First-principles data

With LAK, we obtain for Ti2Zr2O (P4/mmm) (-0.8% biaxial strain in the (110) plane) a density of states N(E) averaged over approximately EF ± 0.2 eV of 0.961 states/eV per atom, a strain-induced change in total energy of 2.138 meV atom⁻¹ and a mean in-plane normal stress in the tension-positive convention of -2.180 GPa.
Calculations on C4H5N3O5 (P-1) (at 2 GPa) with HISS yield a me* of 3.73 m₀.
With r2SCAN, we obtain for Cu4SiGeTe6 (Cm) (-1.6% biaxial strain in the (100) plane) a density of states N(E) averaged over approximately EF ± 0.4 eV of 0.206 states/eV per atom, a strain-induced change in total energy of 4.888 meV atom⁻¹ and a mean in-plane normal stress in the tension-positive convention of -1.921 GPa.
Calculations on CTe2 (Pbcn) with HSE06+D3 (remark: doubtful) yield a me* of 0.74 m₀.
Calculations on bismuth oxyselenide (Bi2O2Se) (I4/mmm) (-0.75% uniaxial strain along [100]) with OFR2 yield a mh* (harmonic average over directions) of 0.512 m₀. In the lab, unstrained Bi2O2Se (I4/mmm) shows a hole mass of 2.41 m_e (single crystal, longitudinal, ARPES).
With r2SCAN, we obtain for CaAgAsS4 (I-4) (I-4 order with 78% unlike pairs) a cell volume per atom of 26.4 Å³ per atom.
With r2SCAN, we obtain for Cd3SnS3Te (Amm2) a density of states N(E) averaged over approximately EF ± 0.2 eV of 0.114 states/eV per atom.
Calculations on Sc5SiSeS3 (Cm) (-1.2% biaxial strain in the (010) plane) with HSE06 yield a density of states N(E) averaged over approximately EF ± 0.2 eV of 0.347 states/eV per atom, a strain-induced change in total energy of 4.201 meV atom⁻¹ and a mean in-plane normal stress in the tension-positive convention of -3.081 GPa.
Calculations on Ti2CoN2 (I4/mmm) with MACE-MPA-0 (machine-learned potential) yield a cell volume per atom of 10.1 Å³ per atom.
With SG4, we obtain for Pb2Zn3SeTe4 (I4mm) (remark: doubtful: it includes the strain energy of another functional's geometry) a ΔHf of -0.13 eV atom⁻¹.
With r2SCAN+D3(BJ), we obtain for C2N2S3 (Pnma) a Voigt–Reuss–Hill shear modulus of 6.48 GPa, a Young's modulus (Voigt–Reuss–Hill average) of 16.45 GPa and a VRH Poisson's ratio of 0.269.
Calculations on SrSbAsO6 (P312) with HSE06 yield a computed Eg^dir of 5.169 eV and a median photon energy of the optical transitions of 11.94 eV.